DFT results

PET-OMat-S (machine-learned potential) predicts that CoMnB2 in Pmn2_1 has a formation energy of -0.42 eV/atom.
LAK gives B20 cobalt monogermanide an atomic volume of 12.5 A^3/atom.
WC gives Ni5PdCoFe7 in P4mm a net magnetization of 1.64 μ_B/atom.
LAK predicts that CoFePd2 in Pmm2 (keeping the Mn2FeCo lattice) has a N(E) within ~0.2 eV of E_F of 0.498 states/eV per atom, a mean carrier speed at the Fermi energy of 4.467 10⁵ m/s, a near-E_F spin polarization of -62.14 % and a maximum spin magnetic moment on a single atom of 2.923 μ_B.
r2SCAN gives PtPdSi2 in Pmn21 a length of lattice vector a of 3.544 Å, a lattice parameter b of 5.596 Å, a lattice constant c of 6.030 Å, a mass density of 9.933 g/cm^3, a mean nearest-neighbor separation of 2.428 Å and a shortest Pd–X distance (X in the first shell) of 2.417 Å.
PBE+U predicts that Sn6Ir4Gd in I-42m has a net magnetization of 0.00 μ_B/atom.
PBE predicts that Sn2LaNaO6 in P4/mmm (12 GPa) has a G_VRH of 83.08 GPa, a VRH Young's modulus of 219.1 GPa, an elastic stiffness c11 of 366.6 GPa, an elastic stiffness c12 of 103.2 GPa and an elastic stiffness c13 of 128.4 GPa.
r2SCAN predicts that Ru2TaTi in Fm-3m (12 GPa) has a mean carrier speed at the Fermi energy of 3.869 10⁵ m/s.
MACE-MPA-0 (machine-learned potential) predicts that Sn3Ge3P8 in R-3m has an elastic stiffness c44 of 14.61 GPa, a ν (Hill average) of 0.386, a polycrystalline longitudinal sound velocity of 4.536 km s⁻¹, a v_t (polycrystal) of 1.952 km s⁻¹ and a Debye temperature from elastic constants of 234.3 K.
r2SCAN predicts that YNi4B in P6/mmm (+1.5% uniaxial strain along [11-20]) has a theoretical band gap of 0.00 eV. Measurements on unstrained YNi4B (P6/mmm) find a band gap of 0 eV (a metal, no gap).
PBEsol predicts that Co2Ir2Ru in I4/mmm has an atomic volume of 12.5 A^3/atom.
r2SCAN+D3(BJ) gives Sn2Ti2S5Se3 in Pm a theoretical band gap of 0.00 eV.